Calculated properties

| Crystal | Symmetry | Case | Method | Remark | Atomic volume [Å³/atom] | measured |
|---|---|---|---|---|---|---|
| InS | No. 194 | - | DFT (LDA) | - | 25 | InS (Pnnm): volume = 23.29 Å³/atom (diffraction) |
| SiO$_{2}$ | No. 15 | - | PBE+D3 | - | 14 | volume = 17.22 Å³/atom (diffraction) |
| RuCoSi$_{2}$Sb$_{2}$ | No. 160 | (0001) plane strained biaxially by -1% | DFT-PBEsol | - | 17 | - |
| Ga$_{3}$AlPAs$_{3}$ | No. 38 | +1.6% strain applied along the [010] axis | DFT-PBE | - | 23 | - |
| ZrTi$_{2}$VSi$_{4}$ | No. 47 | - | PET-OMat-S (machine-learned potential) | - | 15 | - |
| YGaAlN$_{3}$ | No. 4 | - | PET-OMAD-S (machine-learned potential) | - | 13 | - |
| Pb$_{4}$SnSe$_{5}$ | No. 139 | (001) plane strained biaxially by -1.5% | DFT-PBEsol | - | 27 | - |
| GeSiCSn | Cm | +1.5% uniaxial strain along [001] | DFT-PBE | - | 19 | - |
| FePtNi$_{2}$ | No. 156 | - | DFT-PBE | - | 13 | - |
| CuPt-ordered Ga2PAs | R3m | - | DFT-PBE | - | 22 | - |
| Cr2SiO4 | Fddd | - | DFT-PBE | - | 11 | volume = 10.89 Å³/atom (diffraction) |
| OsFeSb3As | Pm | -1.5% uniaxial strain along [010] | DFT-PBEsol | - | 19 | - |
| Cd$_{6}$S$_{5}$Se | No. 156 | - | DFT-PBEsol | - | 25 | - |
| GeSi5C6 | P3m1 | - | GFN1-xTB (tight binding) | - | 11 | - |
| MgCdZn4S6 | R3m | - | PET-OMat-S (machine-learned potential) | - | 22 | - |
| In$_{4}$NSb$_{3}$ | No. 8 | - | DFT-PBEsol | - | 29 | - |
| MgHgTe2 | P3m1 | - | DFT-PBE | - | 36 | - |
| V6PN2 | P-31c | - | DFT (LDA) | - | 11 | - |
| Sn$_{2}$HfSiO$_{8}$ | No. 160 | - | DFT-PBEsol | - | 26 | - |
| R8 Ge | R-3 | - | Tersoff (force field) | doubtful: it relaxed to a cell whose proportions differ from the given one's by over 8% | 21 | Ge (Fd-3m): volume = 22.64 Å³/atom (298 K, diffraction) |
| Li$_{5}$PS$_{4}$Cl$_{2}$ | No. 38 | +1.5% strain applied along the [010] axis | DFT-r2SCAN | - | 19 | - |
| wurtzite ZnO | - | -1.5% strain applied along the [0001] axis | rigid-ion Morse (force field) | - | 12 | unstrained ZnO (P63mc): volume = 11.80 Å³/atom (diffraction) |
| Ni4Pd | Immm | - | EAM (force field) | - | 12 | - |
| In$_{3}$GaSe$_{3}$S | No. 156 | (0001) plane strained biaxially by -2.4% | PBE+D3(BJ) | - | 26 | - |
| WPbSi$_{2}$O$_{8}$ | No. 44 | pressurized to 5 GPa | DFT-PBEsol | - | 10 | - |
| In$_{2}$PAs | No. 122 | (100) plane strained biaxially by +2.4% | GFN1-xTB (tight binding) | - | 28 | - |
| rocksalt InN | No. 225 | - | DFT (LDA) | - | 12 | InN (P63mc): volume = 15.39 Å³/atom (diffraction) |
| Ti$_{2}$SiGe$_{3}$ | No. 20 | - | MACE-MPA-0 (machine-learned potential) | - | 16 | - |
| CoCu | No. 194 | -0.8% strain applied along the [1$\bar{1}$00] axis | MACE-MPA-0 (machine-learned potential) | - | 11 | - |
| InGaN$_{2}$ | No. 156 | - | r2SCAN+rVV10 | - | 13 | - |
| NaLi$_{6}$Sc | No. 166 | - | PET-OMat-S (machine-learned potential) | - | 22 | - |
| ScInN$_{2}$ | No. 10 | - | DFT-PBEsol | - | 12 | - |